DFT results

## cubic LaAu in #221
HSE06 results
calculated bandgap energy: 0.00 eV

## tetragonal Sc3Ga2N5 in #119, -3.6% biaxial strain in the (001) plane
HSE06 results
calculated bandgap energy: 2.86 eV

## orthorhombic KGaOS in #25
PBEsol results
calculated bandgap energy: 0.00 eV

## monoclinic In5P3As2 in #5
HSE06 results
calculated bandgap energy: 0.98 eV
expt.: In5P3As2 (alloy, F-43m): band gap 0.93 eV (film, 4 K, photoluminescence)

## monoclinic LiAsO2 in #11
PBEsol+D3(BJ) results
remark: doubtful: it relaxed to a cell whose proportions differ from the given one's by over 8%
calculated bandgap energy: 2.35 eV

## hexagonal LaF3 in #176
PBEsol+SOC results
calculated bandgap energy: 6.67 eV
expt.: LaF3 (P-3c1): optical gap 10.1 eV (295 K, synchrotron VUV absorption edge)

## orthorhombic Ni2MoGe2Si4 in #21, on the lattice of Ti2MoGe2Si4
mBEEF results
calculated bandgap energy: 0.00 eV

## monoclinic ZrVSi2O7 in #5, spins ferromagnetic
optB88-vdW results
calculated bandgap energy: 0.83 eV

## Sr4Ca2SnGeS8 in C2/m
r2SCAN results
calculated bandgap energy: 2.06 eV

## monoclinic Si2HCl5 in #14, at 1.5 GPa
r2SCAN+D3(BJ) results
calculated bandgap energy: 5.12 eV

## cubic Na4Ta3NbO12 in #229
HSE06 results
calculated bandgap energy: 3.49 eV

## monoclinic WTiTa2O8 in #8
HSE06 results
calculated bandgap energy: 0.00 eV

## orthorhombic Ga2TaSbO8 in #65, at 9 GPa
r2SCAN0 results
calculated bandgap energy: 4.75 eV

## monoclinic CsRbAg6Te4 in #12, +1.6% uniaxial strain along [001]
TPSSh results
calculated bandgap energy: 2.63 eV

## orthorhombic FePd3B4 in #25, spins parallel
PBEsol results
calculated bandgap energy: 0.00 eV

## trigonal ZrSn3S5Te3 in #156, at 1.5 GPa
r2SCAN+D3(BJ) results
calculated bandgap energy: 0.00 eV